DFT results

DFT-r2SCAN gives antifluorite dilithium oxide ((110)-plane biaxial strain: +1.2%) (remark: doubtful; without LO-TO splitting) an ω_max(Γ) of 619 1/cm. Measurements on unstrained Li2O (antifluorite, Fm-3m) find a highest zone-centre phonon of 520 cm⁻¹ (powder, Raman spectroscopy).

PET-OMat-S (machine-learned potential) predicts that zirconium monoarsenide [P63/mmc, #194] (initial structure: wurtzite) has a ΔH_f of -0.84 eV/atom.

DFT-r2SCAN gives Hg2SeTe [P3m1] (+3% uniaxial strain along [11-20]) a mean atomic volume of 32.8 A^3/atom.

DFT-PBEsol gives CaPbSn2O6 [P4/mmm, #123] (remark: doubtful) a hole effective mass (harmonic mean over directions) of 1.696 m_0.

SevenNet-l3i5 (machine-learned potential) gives indium monoantimonide an estimated Vickers hardness (empirical correlation) of 1.798 GPa, a longitudinal sound velocity v_l (polycrystalline) of 3.162 km s⁻¹, a polycrystalline transverse sound velocity of 1.491 km s⁻¹ and an elastic-constant Debye temperature T_D of 150.3 K. As measured, it has a microindentation hardness of 225 kgf/mm² (zinc blende, 20 g load, PMT-3 microhardness tester), a longitudinal speed of sound of 3.59 km/s (293 K), a transverse speed of sound of 1.91 km/s (293 K) and a Debye temperature of 202 K.

DFT-r2SCAN gives γ-TaNO ((001)-plane biaxial strain: -1.6%) a mean atomic volume of 13.2 A^3/atom. Experiment gives unstrained TaNO (C2/m) a volume of 13.51 Å³/atom (diffraction).

DFT-PBEsol predicts that AuCu2I3 [P3m1, #156] has a theoretical density of 6.936 g/cm^3, an average nearest-neighbor distance ⟨d_NN⟩ of 2.591 Å, a lattice constant a of 4.265 Å, a lattice parameter c of 21.42 Å and a d_avg (I site to first-shell neighbours) of 2.599 Å.

r2SCAN+D3(BJ) gives aluminium nitride a mean atomic volume of 10.3 A^3/atom. As measured, it has a volume of 10.43 Å³/atom (diffraction).

PET-OMat-S (machine-learned potential) predicts that Co2PtPd [Pmmm, #47] ((001)-plane biaxial strain: +0.75%) has a mean atomic volume of 13.5 A^3/atom.

DFT-PBE predicts that CaRuO2S [P4/mmm, #123] has a mean atomic volume of 15.1 A^3/atom.

Tersoff (force field) predicts that zinc-blende GaAs [F-43m] (+1.5% biaxial strain in the (001) plane) has an E(ε) − E(0) of 4.106 meV/atom and a mean biaxial stress (tension positive) of 1.899 GPa.

DFT-PBEsol gives CdCuO2 [P3m1] (+2.4% uniaxial strain along [0001]) a mean atomic volume of 13.5 A^3/atom.

HSE06@PBE gives GeSi5N8 [Pm] (+1.6% biaxial strain in the (010) plane) a calculated E_g^dir of 5.629 eV.

rSCAN predicts that Ba2SnTiO6 [Amm2, #38] has an electron effective mass m* of 0.46 m_0.

DFT-PBE gives ordered Sc0.5Al0.5N [P4/mmm, #123] a calculated E_g^dir of 0.727 eV.

revTPSS predicts that WMoSi [P3m1, #156] has a N(E) within ~0.2 eV of E_F of 0.775 states/eV per atom and an average electron speed at the Fermi level of 3.331 10⁵ m/s.

DFT-r2SCAN gives Sr2PbSnO6 [P4/mmm, #123] (remark: doubtful: it includes the strain energy of another functional's geometry) a ΔH_f of -2.15 eV/atom.

DFT-PBEsol gives CrNbAs2Cl2 [P2/m, #10] a ΔH_f of -0.47 eV/atom.

WC gives NbWSi [P-62m] a lowest q = 0 optical phonon frequency ν_opt (minus sign if imaginary) of 115.1 1/cm.

PBE+D3+SOC gives Mg2PBr [P3m1, #156] (remark: doubtful) a hole effective mass (harmonic mean over directions) of 0.469 m_0.

DFT-r2SCAN gives KO3Cl phase II an elastic tensor component C33 of 16.79 GPa, an elastic tensor component C44 of 15.43 GPa, a VRH Poisson's ratio of 0.246, a longitudinal sound velocity v_l (polycrystalline) of 3.728 km s⁻¹, a polycrystalline transverse sound velocity of 2.165 km s⁻¹ and an elastic-constant Debye temperature T_D of 282.7 K.

r2SCAN+rVV10 gives PdAu [R-3m] (-1.5% biaxial strain in the (10-10) plane) a calculated VBM–CBM gap of 0.00 eV.

GW (G₀W₀@PBE) gives tetragonal lithium metaborate a calculated VBM–CBM gap of 9.92 eV. As measured, LiBO2 (P21/c) has an optical gap of 7.56 eV (vacuum-UV transmission cutoff).

PBE+D3(BJ) predicts that WSSe [P-3m1, #164] has a mean atomic volume of 18.6 A^3/atom.

SevenNet-l3i5 (machine-learned potential) predicts that AuInSnO4 [Pmc21, #26] has a ΔH_f of -1.08 eV/atom.

DFT-r2SCAN gives ordered GaP0.5As0.5 [P-4m2, #115] ((100)-plane biaxial strain: +1%) a mean atomic volume of 21.8 A^3/atom.

PBE+D3(BJ) predicts that Hf2Zr2Se5Te3 [Pm] (-1.2% biaxial strain in the (100) plane) has a lattice constant a of 9.166 Å, a lattice parameter b of 3.723 Å, a lattice parameter c of 8.996 Å, a theoretical density of 7.130 g/cm^3, an average nearest-neighbor distance ⟨d_NN⟩ of 2.712 Å and a minimum distance from Zr to its nearest neighbors of 2.662 Å.

DFT-r2SCAN predicts that BAlAs2 [P-3m1, #164] has a mean atomic volume of 15.3 A^3/atom.

SevenNet-l3i5 (machine-learned potential) predicts that cadmium selenate [Cmcm, #63] (+0.75% axial strain in the [100] direction) has a mean atomic volume of 15.3 A^3/atom.

DFT-PBEsol gives ReO3-type aluminum trifluoride a calculated VBM–CBM gap of 7.64 eV. In the lab, AlF3 (R-3c) shows a band gap of 11.0 eV (approximate value).

DFT-PBE predicts that In4Ga2P3As3 [Cm] has a calculated E_g^dir of 0.435 eV.

DFT (LDA) gives InAuO [P4/mmm] a N(E) within ~0.2 eV of E_F of 0.340 states/eV per atom and an average electron speed at the Fermi level of 6.229 10⁵ m/s.